Computed values

When Hf2Al [P-62m] is calculated with PBEsol, the elastic stiffness c33 is 204.7 GPa, the elastic stiffness c44 is 85.97 GPa, the Poisson's ratio (Voigt–Reuss–Hill average) is 0.243, the longitudinal wave velocity of the polycrystalline aggregate is 4.379 km s⁻¹, the transverse sound velocity vt of the polycrystalline aggregate is 2.551 km s⁻¹ and the Debye temperature derived from elastic moduli is 311.4 K. We ran PBEsol on SrLa2Hg3 [P4/mmm, #123] (sheared by +3% between the [100] and [001] axes) and found that its lowest ω_opt(Γ) (< 0 if imaginary) is 39.40 1/cm. We ran r²SCAN on Hf2CSn MAX phase (sheared by +4.5% between the [1-100] and [0001] axes) (remark: without LO-TO splitting) and found that its highest phonon wavenumber at q = 0 (without LO–TO splitting) is 597 1/cm. We ran PET-MAD-S 1.6+D3(BJ) (machine-learned potential) on rock-salt RaSe and found that its average volume per atom is 40.0 Å³ per atom. When ordered SnSb1.5As1.5 [Fmm2, #42] is calculated with r²SCAN (remark: doubtful: the cell and its end members may not have kept one structure), the ΔE_mix vs. Pmm2 SnSb3 and Pmm2 SnAs3 is -15.32 meV/atom. When Pb6STe5 [P-3m1, #164] is calculated with MACE-MPA-0 (machine-learned potential) (remark: without LO-TO splitting), the highest phonon wavenumber at q = 0 (without LO–TO splitting) is 202 1/cm. We ran PBEsol on Hf2ZrWN4 [P3m1, #156] and found that its elastic stiffness c33 is 462.7 GPa, its elastic stiffness c44 is 122.0 GPa, its Poisson's ratio (Voigt–Reuss–Hill average) is 0.293, its longitudinal wave velocity of the polycrystalline aggregate is 6.078 km s⁻¹, its transverse sound velocity vt of the polycrystalline aggregate is 3.291 km s⁻¹ and its Debye temperature derived from elastic moduli is 490.4 K. We ran PET-MAD-S 1.6 (machine-learned potential) on HfZrGe2O8 [I-4m2, #119] (biaxially strained by +1.6% in the (100) plane) and found that its average volume per atom is 12.0 Å³ per atom. We ran HSEsol on C15 LaNi2 [Fd-3m] and found that its calculated band gap Eg is 0.00 eV. Experiment gives LaNi2 (phase not stated) a band gap of 0 eV (a metal, no gap). When NiAu5Pd2 [C222, #21] is calculated with HISS, the electronic density of states near the Fermi level (within about 0.4 eV) is 0.349 states/eV per atom. We ran r²SCAN on InCl [Cmcm, #63] (biaxially strained by +1.5% in the (001) plane) and found that its average volume per atom is 29.9 Å³ per atom. In the lab, unstrained InCl (P213) shows a volume of 29.56 Å³/atom (diffraction). We ran r²SCAN on HfRuCoSi [F-43m, #216] and found that its electronic density of states near the Fermi level (within about 0.2 eV) is 0.295 states/eV per atom, its average electron speed at the Fermi level is 4.207 10⁵ m/s, its spin polarisation in the vicinity of the Fermi level is 99.92 %, its max. atomic spin moment ms is 1.109 μ_B, its Drude plasma energy ħω_p averaged over directions is 3.184 eV and its direction-averaged resistivity scaling figure of merit (ρ0λ) is 22.00 10⁻¹⁶ Ω m². When KGaSiSeS3 [P1, #1] is calculated with AM05, the conduction-band effective mass is 0.59 m₀. When Y2ScIn2 [Immm, #71] is calculated with r²SCAN, the e-ph coupling constant is 0.370 and the electron mean free path λ (300 K) is 3.135 nm. When Cr2MoCo [Fm-3m, #225] is calculated with PBEsol (remark: doubtful), the longitudinal wave velocity of the polycrystalline aggregate is 6.709 km s⁻¹, the transverse sound velocity vt of the polycrystalline aggregate is 3.508 km s⁻¹ and the Debye temperature derived from elastic moduli is 508.2 K. When rhombohedral perovskite LaAlO3 (biaxially strained by +2.4% in the (10-10) plane) is calculated with r²SCAN, the lowest ω_opt(Γ) (< 0 if imaginary) is 60.57 1/cm, the orientation-averaged phonon thermal conductivity at 300 K is 8.660 W/(m·K) and the isotopically pure lattice thermal conductivity κ_pure at 300 K, averaged over x, y and z is 8.665 W/(m·K). Experimentally, unstrained LaAlO3 (R-3c) has a thermal conductivity of 9 W/(m K) (295 K). When Mg3Sn2Se5 [R-3m] is calculated with HSE06, the average volume per atom is 23.4 Å³ per atom. When ScZrIn [I4mm, #107] is calculated with HSE06, the lowest ω_opt(Γ) (< 0 if imaginary) is 129.2 1/cm. We ran PBEsol on HfO2 [P42/nmc] (-1.2% biaxial strain in the (100) plane) and found that its strain energy Es is 3.096 meV/atom and its direction-averaged in-plane stress σip (positive for tension) is -3.889 GPa. We ran r²SCAN on Ca2Pt3Si [R-3m, #166] and found that its heat of formation is -1.07 eV per atom. When AlB2-type MnB2 [P6/mmm] (+1.12% shear strain between [0001] and [11-20]) is calculated with PBEsol+SOC, the magnetization M is 0.00 μ_B/atom. Measurements on unstrained MnB2 (AlB2 type, P6/mmm) find a saturation moment per atom of 0.0633 μB. When In5ScN6 [P31m] is calculated with HSE06, the calculated band gap Eg is 1.66 eV. When CaVPt2Sn [I-4m2, #119] is calculated with PBEsol, the average volume per atom is 19.6 Å³ per atom. We ran r²SCAN+D4 on ordered Cs0.2Rb0.8Cl [Immm, #71] and found that its average volume per atom is 37.1 Å³ per atom. We ran HSE06 on Nb2CSb MAX phase [P63/mmc, #194] (remark: without LO-TO splitting) and found that its highest phonon wavenumber at q = 0 (without LO–TO splitting) is 617 1/cm. We ran LAK on L12 TiAl3 [Pm-3m, #221] and found that its average volume per atom is 15.6 Å³ per atom. We ran PBEsol on SnGeSi4 [P3m1, #156] (under 2 GPa) and found that its lowest ω_opt(Γ) (< 0 if imaginary) is 54.76 1/cm, its orientation-averaged phonon thermal conductivity at 300 K is 38.46 W/(m·K), its lattice contribution to the thermal conductivity normal to the c axis at 300 K is 43.78 W/(m·K), its lattice thermal conductivity parallel to c (300 K) is 27.81 W/(m·K) and its isotopically pure lattice thermal conductivity κ_pure at 300 K, averaged over x, y and z is 43.75 W/(m·K). We ran r²SCAN+D3(BJ)-ATM on CaCdZn2Te4 [R3m] and found that its conduction-band effective mass is 0.13 m₀. When SbInSe2 [Cm] is calculated with RPA@r²SCAN, the heat of formation is -0.28 eV per atom. We ran r²SCAN+D3(BJ) on Lu2Y2GaN5 [R-3m, #166] and found that its average volume per atom is 12.9 Å³ per atom. We ran PBEsol on stannite Cu2MnSnSe4 [I-42m] (+1% biaxial strain in the (001) plane) (remark: without LO-TO splitting) and found that its highest phonon wavenumber at q = 0 (without LO–TO splitting) is 232 1/cm. When Ta3MoN4 [P-6m2, #187] is calculated with PBEsol, the K0 is 364 GPa.